DFT results

- beta-bismuth(I) iodide, +2.4% (100) biaxial strain: LDA calculated minimum direct energy gap 0.229 eV [expt.: BiI (C2/m): band gap = 0.14 eV (ARPES on cleaved)]
- B2 caesium bromide: LDA calculated minimum direct energy gap 4.574 eV [expt.: band gap = 7.3 eV (CsCl type, mostly low-temperature values)]
- Na2Sb2TeSe3 [No. 6], -1% (001) biaxial strain: HSE06@PBE calculated minimum direct energy gap 1.547 eV
- ordered MoS1.5Se0.5 [No. 156], uniaxial strain ∥ [0001]: -3%, transverse dimensions constant: PBE+D2 calculated minimum direct energy gap 1.300 eV
- CeOS [No. 216]: HSE06 calculated minimum direct energy gap 2.402 eV
- ordered GaP0.4As0.6 [No. 44]: r²SCAN+D3(BJ) calculated minimum direct energy gap 1.517 eV [expt.: GaP0.4As0.6 (alloy, F-43m): band gap = 1.91 eV (300 K)]
- InGaMgO4 [No. 160], under +2.4% shear between [1-100] and [0001]: GGA-PBE calculated minimum direct energy gap 1.901 eV
- B2 rubidium iodide, -1% (001) biaxial strain: GW (G0W0 from PBE) calculated minimum direct energy gap 5.854 eV [expt.: unstrained RbI (rocksalt, Fm-3m): band gap = 6.1 eV]
- ordered Si0.5Ge0.25Sn0.25 [No. 115], -0.75% (001) biaxial strain: HSE06 calculated minimum direct energy gap 0.847 eV
- aluminum orthoniobate [No. 44], +3% biaxial strain parallel to (001), zero out-of-plane strain: HSE06@PBE calculated minimum direct energy gap 5.609 eV
- boron antimonide, two-dimensional crystal: GGA-PBE calculated minimum direct energy gap 0.344 eV
- Pb3Ti2SnO9 [P4mm], -1.6% biaxial strain in the (001) plane: HSE06 calculated minimum direct energy gap 3.768 eV
- Pb3ZrTi2O9 [No. 99], +3% (001) biaxial strain: HSE06 calculated minimum direct energy gap 3.021 eV
- Al8P3As5 [Pm], -1.2% uniaxial strain along [001]: GGA-PBEsol calculated minimum direct energy gap 1.263 eV
- LiGaC [No. 194]: GGA-PBEsol calculated minimum direct energy gap 1.471 eV
- K6ZnTe4 [No. 186], +2% (0001) biaxial strain: HSE06@PBE calculated minimum direct energy gap 2.160 eV